## monoclinic CaMgBr<sub>4</sub> [P2/m, #10]
r2SCAN+rVV10 results
average volume per atom: 29.3 Å3/atom

## kesterite-type Cu<sub>2</sub>ZnSnSe<sub>4</sub>
HSE06 results
calculated minimum direct band gap: 0.78 eV
expt.: band gap 1.0 eV

## monoclinic Na<sub>2</sub>TiS<sub>3</sub> [C2/m, #12]
HSE06 results
calculated band gap E<sub>g</sub>: 2.03 eV

## cubic CaGa<sub>3</sub> [Pm-3m, #221]
PBEsol results
total magnetic moment per atom: 0.00 μB per atom

## cubic BaPtBi [P2<sub>1</sub>3, #198]
r2SCAN+rVV10 results
average volume per atom: 31.7 Å3/atom

## trigonal K<sub>2</sub>SiF<sub>6</sub> [P-3m1, #164]
HSE06 results
calculated band gap E<sub>g</sub>: 10.01 eV
expt.: K2SiF6 (Fm-3m): optical gap 9.6 eV (powder, 7.3 K, exciton peak in synchrotron VUV luminescence excitation spectrum)

## tetragonal AgAlSiTe<sub>4</sub> [I-4, #82]
r2SCAN results
average volume per atom: 32.1 Å3/atom

## orthorhombic RbNaHfO<sub>3</sub> [Cmcm, #63]
r2SCAN results
remark: without LO-TO splitting
highest-frequency Γ mode without LO–TO splitting: 725 cm⁻¹